Calculated properties

We ran PET-OMat-S (machine-learned potential) on WMoN2 (No. 156) (ordered, space group P3m1, 6% unlike pairs) and found that its B0 is 363 GPa. We ran SevenNet-0 (machine-learned potential) on LaCrO3 (No. 194) and found that its B0 is 135 GPa. In the lab, LaCrO3 (Pnma) shows a bulk modulus of 188 GPa (high-pressure neutron powder diffraction at room temperature). When KCdSb (No. 129) is calculated with r2SCAN+D4, the B0 is 27 GPa. When FeVSi2 (No. 4) is calculated with MACE-MPA-0 (machine-learned potential), the B0 is 159 GPa. We ran MACE-MPA-0 (machine-learned potential) on Ag2CoSn (Pmm2) and found that its B0 is 92 GPa. When PtPdNi2 (No. 139) is calculated with SevenNet-0 (machine-learned potential), the B0 is 210 GPa. We ran PBEsol on Co (Fm-3m) and found that its B0 is 244 GPa. Experiment gives it a bulk modulus of 182 GPa (300 K). We ran PBEsol on TiInN2 (No. 123) and found that its B0 is 216 GPa. We ran r2SCAN on body-centered cubic Ba and found that its B0 is 9 GPa. In the lab, it shows a bulk modulus of 9.4 GPa (experimental value quoted from the phonon study of Mizuki et al. 1985). When V3Hf2Ta3C8 (No. 6) is calculated with PET-OMAD-S (machine-learned potential), the B0 is 266 GPa. When AgLiO (P4/mmm) is calculated with SevenNet-0 (machine-learned potential), the B0 is 76 GPa. When Ta2TiCN2 (Pm) is calculated with MACE-MPA-0 (machine-learned potential), the B0 is 244 GPa. When wurtzite InP (P63mc) is calculated with Vashishta (force field), the B0 is 68 GPa. When InP (F-43m) is measured, the bulk modulus is 72.9 GPa. We ran MACE-MPA-0 (machine-learned potential) on InGaSb2 (Cm) and found that its B0 is 44 GPa. When MgPbO3 (No. 221) is calculated with MACE-MPA-0 (machine-learned potential), the B0 is 127 GPa. When NbSi4C5 (No. 160) is calculated with PET-MAD-S 1.6 (machine-learned potential), the B0 is 205 GPa.